Computed values

Co2P3O10 [No. 2]
functional: r²SCAN+U
shear modulus: 23.8 GPa
Young's modulus: 60.9 GPa
Poisson ratio: 0.28
density: 2.73 g/cm³
hydrostatic bulk modulus: 42.7 GPa
universal anisotropy index: 1.5

CoAl3 [No. 194]
functional: DFT-r2SCAN
shear modulus: 80.3 GPa
Young's modulus: 202 GPa
Poisson ratio: 0.26
density: 4.22 g/cm³
hydrostatic bulk modulus: 140 GPa
universal anisotropy index: 0.46

Sr2Ni(BO3)2 [No. 12]
functional: r²SCAN+U
shear modulus: 52.8 GPa
Young's modulus: 137 GPa
Poisson ratio: 0.30
density: 4.71 g/cm³
hydrostatic bulk modulus: 108 GPa
universal anisotropy index: 2.0

Bi2WO4(TeO3)2 [No. 15]
functional: r²SCAN+rVV10
shear modulus: 30.5 GPa
Young's modulus: 78.7 GPa
Poisson ratio: 0.29
density: 7.93 g/cm³
hydrostatic bulk modulus: 61.1 GPa
universal anisotropy index: 1.3

ordered Ba0.5Sr0.5AuGa [No. 164]
functional: DFT-r2SCAN
shear modulus: 15.4 GPa
Young's modulus: 41.9 GPa
Poisson ratio: 0.36
density: 7.83 g/cm³
hydrostatic bulk modulus: 45.7 GPa
universal anisotropy index: 0.45

HfZr9Zn2 [P4/mmm]
functional: DFT-r2SCAN
shear modulus: 44.0 GPa
Young's modulus: 114 GPa
Poisson ratio: 0.30
density: 7.30 g/cm³
hydrostatic bulk modulus: 95.6 GPa
universal anisotropy index: 0.57

Y2AlSb [No. 38]
functional: r²SCAN+rVV10
shear modulus: 46.9 GPa
Young's modulus: 116 GPa
Poisson ratio: 0.24
density: 5.31 g/cm³
hydrostatic bulk modulus: 74.3 GPa
universal anisotropy index: 0.95

ZnMnSe2 [No. 160]
functional: DFT-r2SCAN
shear modulus: 21.1 GPa
Young's modulus: 56.4 GPa
Poisson ratio: 0.34
density: 4.84 g/cm³
hydrostatic bulk modulus: 57.8 GPa
universal anisotropy index: 0.79
measured: Zn0.5Mn0.5Se (alloy): bulk modulus 55 GPa (ultrasonic); Zn0.5Mn0.5Se (alloy, wurtzite, P63mc): density 4.7869 g/cm³ (X-ray density, X-ray diffraction)

SrCuSbTe3 [No. 11]
functional: r²SCAN+rVV10
shear modulus: 20.7 GPa
Young's modulus: 52.7 GPa
Poisson ratio: 0.27
density: 5.95 g/cm³
hydrostatic bulk modulus: 37.7 GPa
universal anisotropy index: 0.85

AlCrV2O6 [No. 146]
functional: r²SCAN+U
shear modulus: 94.4 GPa
Young's modulus: 249 GPa
Poisson ratio: 0.32
density: 4.78 g/cm³
hydrostatic bulk modulus: 233 GPa
universal anisotropy index: 0.31

LaCuSn [No. 194]
functional: DFT-r2SCAN
shear modulus: 43.3 GPa
Young's modulus: 108 GPa
Poisson ratio: 0.25
density: 7.06 g/cm³
hydrostatic bulk modulus: 68.4 GPa
universal anisotropy index: 0.27

Ni3PdSi4 [No. 25]
functional: DFT-r2SCAN
shear modulus: 70.3 GPa
Young's modulus: 186 GPa
Poisson ratio: 0.33
density: 6.79 g/cm³
hydrostatic bulk modulus: 173 GPa
universal anisotropy index: 5.5

SmZrF7 [P21/c]
functional: DFT-r2SCAN
shear modulus: 31.1 GPa
Young's modulus: 76.2 GPa
Poisson ratio: 0.23
density: 4.37 g/cm³
hydrostatic bulk modulus: 44.8 GPa
universal anisotropy index: 2.7

LaAlTe2 [Pm]
functional: r²SCAN+rVV10
shear modulus: 34.5 GPa
Young's modulus: 85.0 GPa
Poisson ratio: 0.23
density: 5.97 g/cm³
hydrostatic bulk modulus: 52.5 GPa
universal anisotropy index: 0.40

RbTiI3 [No. 1]
functional: r²SCAN+U+rVV10
shear modulus: 4.8 GPa
Young's modulus: 13.0 GPa
Poisson ratio: 0.35
density: 4.38 g/cm³
hydrostatic bulk modulus: 14.9 GPa
universal anisotropy index: 0.57

Sc4MgHf2 [No. 166]
functional: DFT-r2SCAN
shear modulus: 41.4 GPa
Young's modulus: 103 GPa
Poisson ratio: 0.24
density: 5.59 g/cm³
hydrostatic bulk modulus: 65.2 GPa
universal anisotropy index: 0.18

La7In3 [No. 71]
functional: DFT-r2SCAN
shear modulus: 19.3 GPa
Young's modulus: 50.2 GPa
Poisson ratio: 0.30
density: 6.70 g/cm³
hydrostatic bulk modulus: 41.8 GPa
universal anisotropy index: 0.82

PdSnGe [No. 216]
functional: DFT-r2SCAN
shear modulus: 16.7 GPa
Young's modulus: 47.6 GPa
Poisson ratio: 0.42
density: 8.06 g/cm³
hydrostatic bulk modulus: 100 GPa
universal anisotropy index: 0.00

CaPdSn3 [No. 107]
functional: DFT-r2SCAN
shear modulus: 12.9 GPa
Young's modulus: 36.3 GPa
Poisson ratio: 0.41
density: 6.54 g/cm³
hydrostatic bulk modulus: 64.8 GPa
universal anisotropy index: 0.71

TiGeVO6 [No. 102]
functional: r²SCAN+U
shear modulus: 129 GPa
Young's modulus: 326 GPa
Poisson ratio: 0.27
density: 5.00 g/cm³
hydrostatic bulk modulus: 227 GPa
universal anisotropy index: 1.1

Ni2Ta9S6 [P-62m]
functional: DFT-r2SCAN
shear modulus: 66.3 GPa
Young's modulus: 172 GPa
Poisson ratio: 0.30
density: 10.7 g/cm³
hydrostatic bulk modulus: 140 GPa
universal anisotropy index: 0.14

Sc8C3N [No. 166]
functional: DFT-r2SCAN
shear modulus: 58.7 GPa
Young's modulus: 146 GPa
Poisson ratio: 0.24
density: 3.30 g/cm³
hydrostatic bulk modulus: 92.1 GPa
universal anisotropy index: 1.4

La3AsO3 [No. 12]
functional: DFT-r2SCAN
shear modulus: 30.9 GPa
Young's modulus: 82.9 GPa
Poisson ratio: 0.34
density: 6.06 g/cm³
hydrostatic bulk modulus: 87.4 GPa
universal anisotropy index: 0.54

α-MoB2
functional: DFT-r2SCAN
shear modulus: 172 GPa
Young's modulus: 435 GPa
Poisson ratio: 0.27
density: 7.45 g/cm³
hydrostatic bulk modulus: 312 GPa
universal anisotropy index: 0.56
measured: density 7780 kg/m³, or 7.78 g/cm³ (AlB2 type), bulk modulus 317 GPa (powder, synchrotron XRD in a diamond anvil cell to 32.1 GPa); MoB2 (phase not stated): Young's modulus 569 GPa